We ran rVV10 on triclinic C6H6N2O2Te (P-1, No. 2) (at 2 gigapascals) (remark: without LO-TO splitting) and found that its highest zone-center phonon is 3332 cm-1. We ran SevenNet-0 (machine-learned potential) on rhombohedral PbIn2SnO6 (R-3, No. 148) (remark: without LO-TO splitting) and found that its highest zone-center phonon is 509 cm-1. We ran PET-OMAD-S (machine-learned potential) on tetragonal OsIn3 (P4_2/mnm, No. 136) (remark: without LO-TO splitting) and found that its highest zone-center phonon is 232 cm-1. When Zr4PtCu (I422) is calculated with EAM (force field) (remark: without LO-TO splitting), the highest zone-center phonon is 226 cm-1. When tetragonal CdIr2Ga2 (P4/mbm, No. 127) is calculated with PET-MAD-S 1.6 (machine-learned potential) (remark: without LO-TO splitting), the highest zone-center phonon is 266 cm-1. We ran PBEsol on cubic NiFe (Pm-3m, No. 221) (remark: without LO-TO splitting) and found that its highest zone-center phonon is 221 cm-1. When V3Te4 (R-3) is calculated with PET-OMat-S (machine-learned potential) (remark: without LO-TO splitting), the highest zone-center phonon is 262 cm-1. When Nb3Ta2Mo2 (R-3m) is calculated with PET-OMAD-S (machine-learned potential) (remark: without LO-TO splitting), the highest zone-center phonon is 216 cm-1. When CBrN (Pmmn) at ambient pressure is measured, the highest zone-centre phonon is 2190 cm⁻¹ (polycrystal, 78 K, Raman). We ran vdW-DF3-opt1 on tetragonal CBrN (P4/nmm, No. 129) (at 1.5 gigapascals) (remark: without LO-TO splitting) and found that its highest zone-center phonon is 2207 cm-1. We ran PET-OMat-S (machine-learned potential) on hexagonal Mn2CSb (P6_3/mmc, No. 194) (remark: without LO-TO splitting) and found that its highest zone-center phonon is 548 cm-1. We ran CHGNet 0.3.0 (machine-learned potential) on tetragonal Sr2Y2O5 (P4/mmm, No. 123) (remark: without LO-TO splitting) and found that its highest zone-center phonon is 665 cm-1. When triclinic C20H20F6O4PS12 (P-1, No. 2) (at 0.5 gigapascals) is calculated with r²SCAN+D3(BJ) (remark: without LO-TO splitting), the highest zone-center phonon is 3175 cm-1. When tetragonal WPt4Cu3 (I4/mmm, No. 139) is calculated with PBEsol (remark: without LO-TO splitting), the highest zone-center phonon is 213 cm-1. When monoclinic Cs2HgSnS4 (C2, No. 5) is calculated with MACE-MPA-0 (machine-learned potential) (remark: without LO-TO splitting), the highest zone-center phonon is 334 cm-1. When C12H32N2S9 (C2) is calculated with HSE06+D3(BJ) (remark: without LO-TO splitting), the highest zone-center phonon is 3443 cm-1. We ran PET-OMat-S (machine-learned potential) on monoclinic Zr2CoSb (P2_1/m, No. 11) (remark: without LO-TO splitting) and found that its highest zone-center phonon is 217 cm-1. When tetragonal LuAsSb (P4/nmm, No. 129) is calculated with HSE06 (remark: without LO-TO splitting), the highest zone-center phonon is 153 cm-1. When hexagonal ordered Mg0.2Hg0.8S (P6_3mc, No. 186) is calculated with SevenNet-0+D3(BJ) (machine-learned potential) (remark: without LO-TO splitting), the highest zone-center phonon is 327 cm-1. When rhombohedral LaCdPO (R-3m, No. 166) is calculated with PBEsol (remark: without LO-TO splitting), the highest zone-center phonon is 435 cm-1. We ran MACE-MPA-0 (machine-learned potential) on MgHgPb2As4 (I-4) (remark: without LO-TO splitting) and found that its highest zone-center phonon is 284 cm-1. We ran PET-OMAD-S (machine-learned potential) on trigonal Cd2Pb2SSe3 (P3m1, No. 156) (remark: without LO-TO splitting) and found that its highest zone-center phonon is 217 cm-1. When tetragonal Hf5MoRu4 (P4/mmm, No. 123) is calculated with PBEsol (remark: without LO-TO splitting), the highest zone-center phonon is 220 cm-1. When tetragonal YUO4 (I4_1/amd, No. 141) is calculated with SevenNet-0 (machine-learned potential) (remark: without LO-TO splitting), the highest zone-center phonon is 566 cm-1. When tetragonal FePtGa2 (P4/mmm, No. 123) is calculated with SevenNet-0 (machine-learned potential) (remark: without LO-TO splitting), the highest zone-center phonon is 194 cm-1. When orthorhombic VRuCoPd (Pmmm, No. 47) is calculated with PET-OMat-S (machine-learned potential) (remark: without LO-TO splitting), the highest zone-center phonon is 236 cm-1. When triclinic C10H4Cl5NO2S (P-1, No. 2) (uniaxially strained by -1% along [001]) is calculated with HSE06+D3(BJ) (remark: without LO-TO splitting), the highest zone-center phonon is 3234 cm-1. When Pb2ZrTiO6 (P4/mmm) is calculated with MACE-MPA-0 (machine-learned potential) (remark: without LO-TO splitting), the highest zone-center phonon is 716 cm-1. We ran PBEsol on HgBe2SeTe2 (C222) (remark: without LO-TO splitting) and found that its highest zone-center phonon is 464 cm-1. When triclinic C6H6Ga2F2O4 (P-1, No. 2) is calculated with r²SCAN+D4 (remark: without LO-TO splitting), the highest zone-center phonon is 3523 cm-1. We ran MACE-MPA-0 (machine-learned potential) on TaNb2W4Cu (R-3m) (remark: without LO-TO splitting) and found that its highest zone-center phonon is 219 cm-1. When tetragonal InB4N5 (I-4, No. 82) is calculated with PBEsol (remark: without LO-TO splitting), the highest zone-center phonon is 1003 cm-1. We ran SevenNet-l3i5 (machine-learned potential) on ScTiNi4Al2 (P-6m2) (remark: without LO-TO splitting) and found that its highest zone-center phonon is 348 cm-1.